PET-OMAD-S (machine-learned potential) run on chalcopyrite zinc silicon nitride, (001)-plane biaxial strain: +2.4% finished: mean lattice thermal conductivity at 300 K = 35.60 W/(m K), lattice thermal conductivity across the c axis at 300 K = 35.58 W/(m K), lattice thermal conductivity along the c axis at 300 K = 35.64 W/(m K), mean lattice thermal conductivity at 300 K with a single isotope of each element = 37.08 W/(m K)
BLYP run on Ba3BeN2O in P4/mmm finished: formation energy = -1.37 eV/atom
LDA run on trigonal Mo3SSe3Te2 in P3m1, No. 156 finished: volume = 20.5 Å³/atom
HSE06 run on rhombohedral magnesium carbodiimide (MgCN2) in R-3m, No. 166, (11-20)-plane biaxial strain: -1% finished: lattice constant c = 13.96 Å, density = 2.486 g/cm³, mean distance to the nearest neighbour = 1.458 Å, shortest distance from Mg to its first shell of neighbours = 2.173 Å, longest distance from Mg to its first shell of neighbours = 2.193 Å, strain normal to the (11-20) plane = 0.724 % [measured: unstrained MgCN2 (R-3m): a = 3.273, c = 14.128 Å (powder X-ray diffraction)]
GGA-PBEsol run on trigonal SnPb2S2Te in P-3m1, No. 164 finished: volume = 27.3 Å³/atom
rVV10 run on monoclinic TiZr2S3H3Cl3 in Cm, No. 8 finished: bulk modulus = 47 GPa
GGA-PBEsol run on orthorhombic SiSn in Iba2, No. 45 finished: lowest optical phonon at the zone centre (negative if imaginary) = 60.70 cm⁻¹
r²SCAN run on orthorhombic Pb3BaS4 in Cmmm, No. 65, uniaxial strain ∥ [010]: +1.6%, transverse dimensions constant (remark: without LO-TO splitting) finished: highest zone-center phonon = 248 cm-1
GGA-PBEsol run on tetragonal EuP2O4I in P4/mmm, No. 123 finished: volume = 14.7 Å³/atom
r²SCAN run on orthorhombic TiZrBe4 in Immm, No. 71, (001)-plane biaxial strain: +1% finished: volume = 12.7 Å³/atom
r²SCAN run on tetragonal Al4GaP2As3 in I-4m2, No. 119, -1.5% strain applied along the [110] axis finished: lattice constant a = 3.935 Å, lattice constant c = 28.10 Å, density = 3.545 g/cm³, mean distance to the nearest neighbour = 2.412 Å, shortest distance from Ga to its first shell of neighbours = 2.385 Å, longest distance from Ga to its first shell of neighbours = 2.385 Å
GGA-PBEsol run on Sr6ZrO8 in Fm-3m finished: static dielectric constant = 14.8
r²SCAN run on trigonal Sn2SrGe2 in P-3m1, No. 164 finished: lattice constant a = 4.824 Å, lattice constant c = 6.972 Å, density = 5.557 g/cm³, mean distance to the nearest neighbour = 2.840 Å
PET-OMat-S (machine-learned potential) run on VRh in P2/m, -1% biaxial strain in the (001) plane finished: volume = 13.5 Å³/atom [measured: unstrained VRh (P4/mmm): volume 13.58 Å³/atom (diffraction)]
r2SCAN-L run on γ-TiCu in P4/nmm, +3% biaxial strain in the (110) plane finished: density of states within about 0.2 eV of the Fermi level = 0.628 states/eV per atom, mean Fermi velocity = 3.717 10⁵ m/s, energy relative to the unstrained cell = 18.60 meV/atom, mean in-plane stress, positive in tension = 6.826 GPa
EAM (force field) run on tetragonal Cu7Ag in P4/mmm, No. 123 finished: lowest optical phonon at the zone centre (negative if imaginary) = 54.63 cm⁻¹
r2SCAN-L run on tetragonal Cu2NiNb in P4mm, No. 99, constrained to the MoNiCu2 lattice finished: density of states within about 0.2 eV of the Fermi level = 0.637 states/eV per atom, mean Fermi velocity = 4.229 10⁵ m/s
HSE06 run on tetragonal ZnMgTe2 in P-4m2, No. 115, superlattice period 1 + 1 finished: calculated band gap = 2.48 eV
rev-vdW-DF2 run on trigonal GeGaAsTe in P3m1, No. 156 finished: volume = 26.6 Å³/atom
PET-OMat-S (machine-learned potential) run on rhombohedral Y2NiGeO6 in R-3, No. 148 finished: volume = 11.3 Å³/atom
LDA run on TiN in Pm-3m finished: density of states within about 0.2 eV of the Fermi level = 0.754 states/eV per atom, largest spin moment on one atom = 0.000 μB
GGA-PBEsol run on hexagonal Ga2Al3ZnCa3 in P-62m, No. 189 finished: elastic constant C33 = 86.39 GPa, elastic constant C44 = 60.07 GPa, Poisson's ratio (Hill average) = 0.212, longitudinal speed of sound in a polycrystal = 5.492 km/s, transverse speed of sound in a polycrystal = 3.319 km/s, elastic Debye temperature = 397.6 K
r²SCAN run on rock-salt PbTe in Fm-3m, +3.6% uniaxial strain along [111], other dimensions held finished: energy relative to the unstrained cell = 8.523 meV/atom, uniaxial stress, positive in tension = 2.140 GPa
GGA-PBEsol run on RaSrSTe in R3m, +1% uniaxial strain along [0001] (remark: without LO-TO splitting) finished: highest zone-center phonon = 176 cm-1